DFT results

titanium selenide TiSe2 in R-3m by TPSS => computed electronic band gap 0.00 eV [measured: TiSe2 (P-3m1): band gap = 0.07 eV]
Re2W2S3Te5 in P3m1 by rVV10 => computed electronic band gap 0.00 eV
cadmium zirconium fluoride CdZrF6 in P-31c by DFT-HSE06 => computed electronic band gap 8.09 eV
Li-Y-Cu compound LiY2Cu2 in P4/mbm by mBEEF => computed electronic band gap 0.00 eV
Li2CdSiS2Se2 in Cc by AM05 => computed electronic band gap 1.96 eV
sodium silver iodide NaAgI6 in P-1 by B1WC => computed electronic band gap 1.02 eV
lithium tungsten oxide Li6WO6 in R-3 by DFT (LDA) => computed electronic band gap 3.34 eV
silver iridium bromide Ag2IrBr6 in R-3, same cell size and shape as Ag2IrCl6 by HISS => computed electronic band gap 0.00 eV
V-Rh-Au-Zn compound VRhAuZn in I-4m2 by PBEsol+DMFT => computed electronic band gap 0.00 eV
cubic Laves phase Fe2La by PBEsol+DMFT => computed electronic band gap 0.00 eV
copper niobium vanadium oxide Cu2NbVO6 in R3, uniaxial ε_[0001] = -4.5%, ε_⊥ = 0 by r2SCAN0 => computed electronic band gap 2.32 eV
hafnium zirconium oxide Hf3ZrO8 in I-42m, +2% (001) biaxial strain, out-of-plane dimension fixed by DFT-r2SCAN => computed electronic band gap 4.69 eV
hafnium indium carbide Hf2In2C in R-3m by DFT-r2SCAN => computed electronic band gap 0.00 eV
wolframite-type MoMnO4 in P2/c by PBEsol+SOC (remark: not the ground state) => computed electronic band gap 0.25 eV
CTe2 in P4_2/mnm by r2SCAN+rVV10 => computed electronic band gap 0.78 eV
In5GaAlP7 in R3m, +2.4% biaxial strain in the (0001) plane by DFT-PBEsol => computed electronic band gap 0.47 eV
In3Al3Ga4P4Sb6 in Cm, under 3 GPa pressure by DFT-HSE06 => computed electronic band gap 0.77 eV
Ti-Co-Cu compound Ti2CoCu in P4/mmm, same cell size and shape as Ti2CoAu by PBEsol+SOC => computed electronic band gap 0.00 eV
aluminum telluride Al5Te6 in C2/m by HSE12s => computed electronic band gap 0.00 eV
Mg-Ca compound MgCa in Pm-3m by BLYP => computed electronic band gap 0.00 eV
SrSnSb2O8 in C2/m by GW (G₀W₀@r2SCAN) => computed electronic band gap 3.78 eV
PdCu8 in I4/mmm, +2.4% uniaxial strain along [001], other dimensions held by DFT-PBEsol => computed electronic band gap 0.00 eV
Sn3TiS7Se in R3m, [0001] axis strained uniaxially by +1% by DFT-HSE06 => computed electronic band gap 1.29 eV
Ga3BN3P in Cm, under 9 GPa pressure by DFT-HSE06 (remark: doubtful) => computed electronic band gap 0.54 eV
Li2Ba2AsBi in Ama2 by BEEF-vdW => computed electronic band gap 0.72 eV
Ta-Nb-Mn-Mo compound Ta8Nb2MnMo in I4/mmm by rVV10 => computed electronic band gap 0.00 eV
InGeTe3 in P-31m by GW (G₀W₀@PBEsol) => computed electronic band gap 0.81 eV
beta-Li3PO4, [100] axis strained uniaxially by -3% by TPSSh => computed electronic band gap 7.38 eV [measured: unstrained Li3PO4 (γ, Pnma): band gap = 8.0 eV (single crystal)]
nickel selenide Ni2Se3 in R-3, -1.5% (0001) biaxial strain, out-of-plane dimension fixed by DFT-HSE06 => computed electronic band gap 0.00 eV
Na5NpO6 in C2/m, +2.25% biaxial strain in the (100) plane, other dimensions held by SOGGA11 => computed electronic band gap 1.38 eV
strontium tin lead oxide Sr2SnPbO6 in C2/m by DFT-HSE06 => computed electronic band gap 2.06 eV
AlBrI2 in P-1, at 4 GPa by HSE06+D3 => computed electronic band gap 3.44 eV